DFT results

| formula | space group | case | method | result | observed |
|---|---|---|---|---|---|
| MgTiBr6 | R-3 | - | PBEsol | Debye temperature Θ<sub>D</sub> from the average sound velocity 225.0 K | - |
| CrN<sub>2</sub>W | R3m | ↑↑ spin arrangement | r2SCAN-L | net magnetization 0.61 μB per atom | - |
| AgGaSe<sub>2</sub> | Fdd2 | - | PBEsol | average volume per atom 24.3 Å^3/atom | AgGaSe2 (I-42d): volume = 24.26 Å³/atom (diffraction) |
| Ti2TaMn | I4/mmm | - | PBEsol | average volume per atom 15.0 Å^3/atom | - |
| Bi<sub>2</sub>InZn<sub>2</sub> | I4/mmm | - | PET-OMAD-S (machine-learned potential) | C11 41.02 GPa; C12 43.12 GPa; C13 30.62 GPa; C33 49.80 GPa; C44 13.55 GPa | - |
| BaCuLaS<sub>3</sub> | Cmcm | - | HSE06 | theoretical minimum direct band gap 2.512 eV | - |
| Hf<sub>2</sub>Ir<sub>6</sub>NbSc<sub>3</sub> | Cmmm | - | BEEF-vdW | average volume per atom 17.1 Å^3/atom | - |
| O<sub>9</sub>V<sub>4</sub> | Pnma | uniaxially strained by +1.5% along [010] | r²SCAN | theoretical bandgap 0.00 eV | - |
| OsPTa | Pnma | - | PBEsol | formation enthalpy -0.64 eV/atom | - |
| Nb<sub>4</sub>Ta<sub>2</sub>Ti | C2/m | - | PBEsol | average volume per atom 17.4 Å^3/atom | - |
| monoclinic Bi4Te4SeS | P2/m | -2.25% [010] uniaxial strain | PBEsol0 | theoretical minimum direct band gap 1.437 eV | - |
| CdO<sub>3</sub>Si | Pmma | - | rev-vdW-DF2 | conduction-band effective mass 0.37 m_e | - |